Calculated properties

| Formula | Symmetry | Case | Theory | Remark | Result | measured |
|---|---|---|---|---|---|---|
| smithsonite (zinc carbonate) | - | - | LAK, Reuss's bound, as under hydrostatic pressure | - | K0 134 GPa | bulk modulus = 124 GPa (compression equation of state) |
| zirconium tin carbide MAX phase | #194 | - | PBE | - | elastic stiffness coefficient c33 227 GPa; elastic stiffness coefficient c44 88.8 GPa; elastic stiffness coefficient c66 81.9 GPa | - |
| Pd₂HfGa intermetallic | #225 | - | r2SCAN, corrected for spin-orbit coupling | - | formation energy from the elements -0.74 eV per atom | - |
| InPS4 | I-4 | - | MS2 | - | formation energy from the elements -0.42 eV per atom | - |
| rubidium gold iodide RbAuI₃ | #12 | - | HSEsol | - | a-axis length 13.219 angstrom; length of lattice vector b 7.843 angstrom; c-axis length 8.751 angstrom; ∠(a, c) 117.26 degrees | a = 13.447, b = 7.873, c = 8.767 Å (single crystal, 200 K, single-crystal X-ray diffraction, on the paper's own axes) |
| δ-yttrium dihydride | #225 | - | LDA | - | atomic volume 11.2 Å^3/atom | volume = 11.71 Å³/atom (diffraction) |
| thorium selenide Th₂Se₅ | #60 | - | OFR2 | - | atomic volume 23.8 Å^3/atom | volume = 24.07 Å³/atom (diffraction) |
| β-manganese(II) sulfide | #216 | - | vdW-DF3-opt2 | - | long-wavelength transverse optical (TO) phonon frequency 299 1/cm | - |
| lead chlorophosphate (Pb₅(PO₄)₃Cl) | #176 | - | RPBE | - | electronic part of the relative permittivity (εel) 4.06 | - |
| YAG (Y3Al5O12) | Ia-3d | - | rev-vdW-DF2 | - | elastic stiffness coefficient c33 315 GPa; elastic stiffness coefficient c44 108 GPa; elastic stiffness coefficient c66 108 GPa | C44 = 115.1 GPa (295 K) |
| calcite calcium carbonate | - | - | PBEsol | - | total (electronic + ionic) dielectric constant 8.8 | static permittivity = 8 (calcite, typical rounded value, at MHz to GHz) |
| CsCl-type CsI | Pm-3m | - | PET-OMAD, harmonic, on a structure that the potential relaxed and DFT didn't | without LO-TO splitting | highest optical phonon frequency at Γ 54 1/cm | highest zone-centre phonon = 63.71 cm⁻¹ (measured phonon dispersion) |
| trigonal tellurium | - | - | HSEsol | - | computed band gap 0.64 eV | band gap = 0.33 eV (single crystal, 10 K, absorption edge fitted with exciton theory) |
| Ba3ThSe7 | Imm2 | on the r2SCAN+rVV10 structure | G₀W₀@HSE06 | - | computed band gap 2.51 eV | - |
| β-pyrochlore RbOs₂O₆ | - | - | vdW-DF2 | - | spin moment of osmium 0.00 μ_B | - |
| zirconium silicon sulfide (ZrSiS) | #129 | - | rev-vdW-DF2 | - | formation energy from the elements -1.32 eV per atom | - |